First-principles data

DFT-HSE06 predicts that Hg3TiGeF10 (P21) has a calculated lowest direct bandgap of 3.43 eV.

DFT-HSE06 predicts that PbLi2GeS4 (#91) has a calculated lowest direct bandgap of 0.88 eV.

DFT-HSE06 gives Mn2BaSb2 (#164) a calculated lowest direct bandgap of 1.78 eV. In the lab, Mn2BaSb2 (tetragonal ThCr2Si2-type, I4/mmm) shows a band gap of 0.41 eV (four-probe electrical resistivity).

DFT-HSE06 predicts that NaTaN2 (P2/c) has a calculated lowest direct bandgap of 2.57 eV.

DFT-HSE06 predicts that SnPb2F6 (#26) has a calculated lowest direct bandgap of 4.67 eV and a bandgap calculated with spin–orbit coupling (SOC) of 4.55 eV.

DFT-HSE06 gives MgBiI2 (#166) a calculated lowest direct bandgap of 1.04 eV.

r2SCAN+rVV10 gives Ba2IO6H3 (#157) a calculated lowest direct bandgap of 3.83 eV.

r2SCAN+rVV10 gives Ir3Pa3Sb4 (#220) a calculated lowest direct bandgap of 0.71 eV.

DFT-HSE06 predicts that BaLiBr3 (#40) has a calculated lowest direct bandgap of 5.50 eV.

DFT-HSE06 gives delafossite TaCuN2 a calculated lowest direct bandgap of 1.75 eV.

DFT-HSE06 predicts that Ga2BaTe4 (#97) has a calculated lowest direct bandgap of 1.54 eV.

DFT-HSE06 predicts that CaLiSb (#186) has a calculated lowest direct bandgap of 1.70 eV.

DFT-HSE06 gives TiBeCs2O4 (#216) a calculated lowest direct bandgap of 6.31 eV.

DFT-HSE06 predicts that TlMgAs (#216) has a calculated lowest direct bandgap of 0.84 eV.

DFT-r2SCAN gives Na2(NO3)I (R32) a calculated lowest direct bandgap of 3.10 eV.

DFT-HSE06 gives Tl2HgSnS4 (I-42m) a calculated lowest direct bandgap of 1.64 eV, a density of 6.63 g/cm3 and a decomposition energy ΔE_d (compound minus competing phases) of 14 meV/atom. In experiments on it, the density is 6.876 g/cm³ (tetragonal, calculated from X-ray cell).